Calculated properties

1T-HfSe₂ (space group P3̄m1) | DFT-LDA | elastic constant C44 14.69 GPa | Poisson's ratio (Hill average) 0.194
fluorite-type SnO₂ (space group Fm3̄m), same cell size and shape as ZrO₂ | r²SCAN | mean electron effective mass 0.14 m_e; vs expt.: unstrained SnO2 (P42/mnm): electron mass 0.3 m_e (density-of-states)
Na₂V₂O₅F₂ (space group C2/c) | PBE+U | lattice constant a 14.84 Å | lattice constant b 8.716 Å | lattice constant c 6.452 Å | β of the conventional cell 97.80 °
ordered W₀.₅Mo₀.₅Sb (space group P6̄m2) | GGA-PBE | lattice constant a 3.571 Å | lattice constant c 7.255 Å | density 10.85 g/cm³ | mean distance to the nearest neighbour 2.745 Å
CdZnTe2 (space group P3m1) | PET-OMAD-S (machine-learned potential) | volume 31.1 Å³/atom
Sr₂TiSnO₆ (space group I4/m), biaxial ε_∥ = +2.4%, (001) plane | optB88-vdW | volume 13.4 Å³/atom
CuCd₄Sb₃ (space group P6̄m2), at 1 GPa | MACE-MPA-0 (machine-learned potential) | volume 25.1 Å³/atom
Na₂Mn₂AsSb (space group P4mm), uniaxial strain ∥ [110]: -1.2% | GGA-PBE | net magnetic moment 0.00 μB/atom
CrFeCl₃Br₃ (space group R3) | rev-vdW-DF2 | volume 24.5 Å³/atom
SrAu₅ (space group P6/mmm) | PW91 | density of states within about 0.2 eV of the Fermi level 0.350 states/eV per atom
tetragonal BiOI (space group P4/nmm), +0.8% biaxial strain in the (001) plane | RPBE | calculated smallest direct gap 1.883 eV; vs expt.: unstrained BiOI (P4/nmm): smallest direct gap 1.94 eV (298 K, optical absorption)
rock-salt SnSb (space group Fm3̄m), biaxially strained by +2.4% in the (001) plane, cell otherwise fixed | PBE+D3(BJ) | lowest optical phonon at the zone centre (negative if imaginary) 40.17 cm⁻¹
Mg₂PCl (space group R3m) | PBE+D3(BJ) (remark: without LO-TO splitting) | highest zone-center phonon frequency 400 cm-1
TiSnSi2O8 (space group C2) | rSCAN (remark: doubtful: the cells may differ in a second way, such as a distortion that only some of them made, so their differences needn't come from the stated change) | hole mass (harmonic mean over directions) 3.924 m_e
PdP2 (space group C2/c), +1% biaxial strain in the (001) plane | GGA-PBE | mean electron effective mass 0.20 m_e
MnCoPd3Ni3 (space group P4mm), +1% uniaxial strain along [001] | PET-OMat-S (machine-learned potential) | volume 13.0 Å³/atom
LiC (space group Immm), biaxial ε_∥ = +2.4%, (001) plane | GGA-PBEsol (remark: without LO-TO splitting) | highest zone-center phonon frequency 1869 cm-1; vs expt.: unstrained LiC (Immm): highest zone-centre phonon 1872 cm⁻¹ (powder, Raman at room temperature)
Sn₂InTaO₆ (space group P4/mmm), same cell size and shape as Pb₂InTaO₆ | GGA-PBE | calculated smallest direct gap 1.812 eV
ZnSiO₃ (space group Imm2), initially of Imm2 symmetry | GGA-PBEsol | static dielectric constant 13.0
CaTiO₃ (space group Pm3̄m), same cell size and shape as PbTiO₃ | revPBE | mean electron effective mass 0.62 m_e
SnGeSi₂O₈ (space group C2/m) | SevenNet-0 (machine-learned potential) (remark: without LO-TO splitting) | highest zone-center phonon frequency 847 cm-1
CsCu₂Cl₃ (space group Cmcm), biaxial ε_∥ = -0.8%, (001) plane | GGA-PBEsol | mean electron effective mass 0.39 m_e
Al₂PBr (space group R3̄m), at 1.5 GPa | PET-OMat-S (machine-learned potential) | volume 20.3 Å³/atom
cubic ZrN, uniaxial strain ∥ [110]: -1.6% | SevenNet-l3i5 (machine-learned potential) | lowest optical phonon at the zone centre (negative if imaginary) 452.5 cm⁻¹